Nowotny–Juza lithium zinc phosphide, (110) face, 10.2 Å film by WC => calculated lowest direct bandgap 1.399 eV
InN (F-43m), (110) surface, 7.1 Å film by GGA-PBE => calculated lowest direct bandgap 0.662 eV [experimental value: bulk InN (zincblende, F-43m): band gap 0.61 eV (direct)]
ThCr2Si2-type BaRu2As2, (101) face, 4.0 Å film by r²SCAN => calculated lowest direct bandgap 0.209 eV
PbSn2SSe2 (P-3m1), (10-10) face, 7.3 Å film by HSE => calculated lowest direct bandgap 1.028 eV
alpha-SnO (P4/nmm), sheet, 3 layers by r²SCAN => calculated lowest direct bandgap 2.179 eV [experimental value: bulk SnO (P4/nmm): smallest direct gap 2.27 eV]
Ta2O5 (tantalum pentoxide) (Cmmm), (110) face, 11.0 Å film by PBE0@PBE => calculated lowest direct bandgap 5.447 eV [experimental value: bulk Ta2O5 (Amm2): band gap 4.0 eV (powder, diffuse reflectance)]
LiGaS2 (Pmn21) by HSE06@PBE => calculated lowest direct bandgap 2.637 eV [experimental value: LiGaS2 (Pna21): band gap 4.15 eV]
ordered GaP0.5As0.5 (C2/m), (001) face, 6.7 Å film by LDA => calculated lowest direct bandgap 0.604 eV [experimental value: GaP0.5As0.5 (alloy, F-43m): smallest direct gap 2.04 eV (polycrystal, 1e+17 carriers per cm³, 300 K, electroreflectance)]
SrCdSnH2 (P3m1), (11-20) face, 14.2 Å film by RPBE => calculated lowest direct bandgap 0.763 eV
SnPt2S2Se4 (C2), 2D form, 1 layer by GGA-PBEsol => calculated lowest direct bandgap 1.781 eV
Li3PS4 (I-42m), (100) surface, 5.5 Å film by PBEsol0 => calculated lowest direct bandgap 4.462 eV
w-boron nitride (P63mc), (11-20) face, 3.8 Å film by HSE06@PBE => calculated lowest direct bandgap 4.164 eV [experimental value: BN (hexagonal (layered), P63/mmc): smallest direct gap 6.42 eV (film, 300 K, photocurrent excitation spectroscopy)]